Simulation summary

According to PET-OMat-S (machine-learned potential), half-Heusler TiCoAs (F-43m) has a shear modulus (VRH average) of 80.92 GPa, a modulus of elasticity (Hill average) of 206.8 GPa, a second-order elastic constant C11 of 254.9 GPa, a second-order elastic constant C12 of 105.0 GPa, a second-order elastic constant C44 of 85.18 GPa and a Poisson's ratio (Hill) of 0.278. At the PET-OMat-S (machine-learned potential) level, Mg₃PN₃ (P6₃/mmc) shows a formation energy per atom of -0.5 eV atom⁻¹. According to DD-PBE0, sulfur(IV) oxide (Aea2) (pressurized to 1 GPa) has a computed minimum direct energy gap of 7.312 eV. According to PET-OMat-S (machine-learned potential), Mn₂HgC (R3̄m) has a shear modulus (VRH average) of 52.48 GPa, a modulus of elasticity (Hill average) of 134.5 GPa, a second-order elastic constant C11 of 192.9 GPa, a second-order elastic constant C12 of 63.74 GPa, a second-order elastic constant C13 of 61.65 GPa and a second-order elastic constant C33 of 164.4 GPa. According to WC, Zr₆MnAu (Cmmm) has a density of states within about 0.4 eV of the Fermi energy of 1.083 states/eV per atom. According to PET-OMAD-S+D3(BJ) (machine-learned potential), akimotoite (magnesium metasilicate) (R3̄) ((112̄0)-plane biaxial strain: -3%) has an energy relative to the unstrained structure of 21.89 meV/atom and a mean in-plane stress σ∥ (positive = tensile) of -14.14 GPa. At the r2SCAN level, InSe (I4/mmm) (-2% biaxial strain in the (110) plane) shows a density of states within about 0.2 eV of the Fermi energy of 0.045 states/eV per atom, an energy relative to the unstrained structure of 9.588 meV/atom and a mean in-plane stress σ∥ (positive = tensile) of -3.197 GPa. At the HSE06 level, Li₃RhH₆ (C2/m) shows a computed minimum direct energy gap of 4.835 eV. According to r2SCAN, Li2AgP (Cmcm) (remark: doubtful: the gap is so narrow that the bands may be inverted) has an average electron effective mass of 0.19 m0. According to PBEsol, Ba₂WO₅ (Pnma) (remark: doubtful) has an average electron effective mass of 1.17 m0. At the PBEsol level, Zn₅STe₄ (I4̄) shows a computed minimum direct energy gap of 1.284 eV. At the HSE12s level, Mg₆Ni₂Ag (P3̄m1) shows a cell volume per atom of 17 Å³ per atom. According to HSE12s, SiMnSe₄ (C2/m) ((100)-plane biaxial strain: +1%, cell clamped out of plane) has a maximum local spin moment of 4.040 μ_B. According to PBEsol, MnFe₂Ni₈ (C2/m) has a computed energy band gap of 0.0 eV. According to MS1, Zr₂BAs (Cmcm) has a cell volume per atom of 17 Å³ per atom. At the AM05 level, antifluorite Be₂Si shows a density of states within about 0.2 eV of the Fermi energy of 0.142 states/eV per atom. At the GAM level, IrRh₂CoAl₄ (R3̄m) shows a cell volume per atom of 13 Å³ per atom. At the LDA level, NiPS3 (C2/m) (remark: doubtful: the gap is so narrow that the bands may be inverted) shows an average electron effective mass of 1.17 m0. According to r2SCAN+rVV10, Co₆PtPd (P4/mmm) (+3.6% uniaxial strain parallel to [110]) has a density of states within about 0.2 eV of the Fermi energy of 0.741 states/eV per atom, a spin polarization P close to the Fermi level of -68.34 % and a maximum local spin moment of 2.050 μ_B. At the EAM (force field) level, Ni₆Cu₅Al (Immm) (+1% uniaxial strain parallel to [010]) shows an energy relative to the unstrained structure of 0.324 meV/atom and a uniaxial stress (tension positive) of 0.885 GPa. According to r2SCAN, BaGa₂Se₄ (Cccm) ((010)-plane biaxial strain: +1.5%) has a d_max from Ba to its first coordination shell of 3.427 Å and a (010) out-of-plane strain of -1.074 %. According to PET-OMat-S (machine-learned potential), ZnPbHg₆Se₈ (Pm) has a shear modulus (VRH average) of 10.31 GPa, a modulus of elasticity (Hill average) of 28.47 GPa, a Poisson's ratio (Hill) of 0.381, a vL (polycrystal) of 2.751 km/s, a vt (polycrystal) of 1.207 km/s and a θD^el of 129.3 K. At the HISS level, MnAlGe (Pmmn) (spins 90° spiral) shows a density of states within about 0.4 eV of the Fermi energy of 0.310 states/eV per atom and a maximum local spin moment of 3.541 μ_B. When MnAlGe (P4/nmm) is measured, the ordered moment is 1.4 μB (powder, for Mn, neutron diffraction). At the LDA level, Y₃Os₂Au (P4/mmm) (remark: doubtful: it includes the strain energy of another functional's geometry) shows a formation energy per atom of -0.4 eV atom⁻¹.